Calculations on the (100) surface of CaMoS2Cl in I-4m2 (3.8 Å film) with LDA yield an average nearest-neighbor distance of 2.322 Å, a slab thickness between the outermost nuclei of 4.962 Å and a separation of the closest pair of atoms of 2.164 Å.
Calculations on the (10-10) surface plane of hexagonal WN in P6_3mc (slab thickness = 10.1 Å) with PET-OMat-S (machine-learned potential) yield a surface energy of 0.9 J/m2.
Calculations on a neutral vacancy on the aluminum sublattice (VAl) in B3 AlSb (periodic cell with 32 atoms) with LDA (remark: doubtful: the moment doesn't fit the electron count, so bands are partly filled on this k-mesh) yield a calculated maximum gap around the Fermi energy of 0.857 eV and a calculated energy gap between occupied and unoccupied states of 0.000 eV. When undoped AlSb (sphalerite, F-43m) is measured, the band gap is 1.6 eV (298 K).
Calculations on a lead atom occupying a magnesium lattice site (PbMg) in hexagonal Al3MgB8 in P6/mmm (1 out of 4) with PBE yield a unit-cell parameter a of 3.030 Å, a c of 13.76 Å, a mean distance between the dopant and its 12 nearest neighbours of 2.696 Å and a relative change in volume per atom of 3.823 %.
With PBE+U, we obtain for cubic ReCrCa2O6 in Fm-3m (remark: doubtful) a net spin moment of 0.1 Bohr magnetons per atom.
With HSE06, we obtain for the (010) surface plane of orthorhombic GaIn2Sb3 in Imm2 (slab thickness = 6.8 Å) a VBM depth below vacuum of 4.9 eV.
With r2SCAN+D3(BJ), we obtain for the (11-20) surface of Zn5SeTe4 in R3m (4.2 Å film) an electron affinity of 2.8 eV.
With PBE, we obtain for a nitrogen atom occupying a carbon lattice site (NC) (site 8 of 8) in rhombohedral SiC4 in R3m (1 out of 32) a substitutional energy of -0.7 eV.
Calculations on a carbon atom occupying a nitrogen lattice site (CN) in tetragonal Ga2NP in P-4m2 (1 out of 8) with LDA yield a unit-cell parameter a of 3.455 Å, a c of 5.032 Å, a mean distance between the dopant and its 4 nearest neighbours of 1.991 Å and a relative change in volume per atom of 0.111 %.
With PBE+D3(BJ), we obtain for a free-standing 2D crystal of monoclinic GaInSeTe in Cm (N = 3 layers) an energy of cleavage of 0.3 J/m2.
Calculations on a neutral palladium antisite on the platinum site (PdPt) in monoclinic PdPtTe4 in P2_1/c (24-atom supercell, referenced to the pure elements) with PBE (remark: doubtful: it includes the strain energy of another functional's geometry) yield an energy of formation of -0.2 eV.
With PBEsol, we obtain for L12 Ni3Mn a net spin moment of 1.2 Bohr magnetons per atom. When it is measured, the saturation moment per atom is 1.02 μB (atomically ordered).
With LDA, we obtain for a lead atom occupying a scandium lattice site (PbSc) (site 1 of 2) in monoclinic ordered Sc0.6In0.4N in C2/m (1 out of 9) (remark: doubtful) a M_tot per cell of 0.015 μ_B and a maximum spin magnetic moment on a single atom of 0.002 μ_B.
Calculations on Na2MnCoAs2 in P-4m2 with r2SCAN yield a density of states N(E) averaged over approximately EF ± 0.4 eV of 0.556 states/eV per atom, a degree of spin polarisation around EF of 1.19 % and a maximum spin magnetic moment on a single atom of 3.303 μ_B.
Calculations on the (110) surface of TiAu2 in I4/mmm (9.7 Å film) with PBEsol yield a net spin moment of 0.0 Bohr magnetons per atom.
With PBE+D3(BJ), we obtain for trigonal SnGe3S7Se in P3m1 a ρ of 4.333 g/cc, an average nearest-neighbor distance of 2.475 Å, a unit-cell parameter a of 3.502 Å, a c of 23.10 Å, an average distance from Sn to its 6 nearest neighbors of 2.538 Å and an average distance from Ge to its 6 nearest neighbors of 2.459 Å.
With PBE, we obtain for the (110) surface plane of cubic ZnTe in F-43m (slab thickness = 8.7 Å) a VBM depth below vacuum of 5.2 eV. In experiments on it, the ionisation energy is 5.76 eV ((110) face).
Calculations on the (10-10) surface of HfZr2N3 in P-3m1 (5.5 Å film) with PBE (remark: doubtful: it includes the strain energy of another functional's geometry) yield a surface energy of 2.6 J/m2.
Calculations on the (010) surface of TiTaSi4 in Amm2 (3.5 Å film) with r2SCAN+SOC yield a density of states N(E) averaged over approximately EF ± 0.2 eV of 0.859 states/eV per atom.
With PBEsol, we obtain for the (100) surface plane of monoclinic SiC in C2/m (slab thickness = 19.9 Å) a VBM depth below vacuum of 4.0 eV. In the lab, SiC (phase not stated) shows an ionisation energy of 6.5 eV (approximate value).
Calculations on OsSe2 in Pa-3 with r2SCAN (remark: doubtful: it includes the strain energy of another functional's geometry) yield a ΔEf of -0.3 eV per atom. Measurements on it find a formation enthalpy of -120.1 kJ/mol, or -0.4149 eV/atom (cubic, 298 K).
Calculations on LaAsO4 in I41/amd with HSE06 yield a calculated band gap Eg of 5.7 eV.
With r2SCAN, we obtain for a neutral vacancy on the zirconium sublattice (VZr) in perovskite ZrBaS3 (40-atom supercell, referenced to the pure elements) an energy of formation of 7.7 eV.
With LDA (VWN), we obtain for the (001) surface of Ag in Fm-3m (10.1 Å film) (remark: doubtful: it includes the strain energy of another functional's geometry) a surface energy of 1.3 J/m2. In the lab, Ag (Fm-3m) shows a mean surface energy of 1.14 J/m² (crystal-vapor).